DFT results

Hf₁₀CoSb₅ (I422) by DFT-r2SCAN (remark: the magnetic order is undecided) -> magnetization M 0.1 μ_B/atom
Cu₂PtI₃ (Imm2) by DFT-r2SCAN -> calculated VBM–CBM gap 0.0 eV
NaScSiO₄ (Pnma) by DFT-r2SCAN -> magnetization M 0.0 μ_B/atom
monoclinic LaBiOS₂ by r2SCAN+D4 -> calculated VBM–CBM gap 1.1 eV [experimental value: LaBiOS2 (tetragonal layered, CeOBiS2 type, P4/nmm): band gap = 1.0 eV (powder, diffuse reflectance)]
KDyS2 (R-3m) by DFT-HSE06 -> ΔE_f -2.1 eV per atom
RhBO₃(101̄4) surface (R3̄c), slab: large by the study of adsorption in HSE06 (starting from r2SCAN's structures) -> adsorption energy E_ads of NH₃ calculated with the HSE06 hybrid functional -2.21 eV
CaTbGe₃ (P2₁/m) by DFT-r2SCAN -> cell volume per atom 23 A^3/atom
Na₆(BO₄)(BO₃) (Pc) by DFT-HSE06 -> calculated VBM–CBM gap 4.8 eV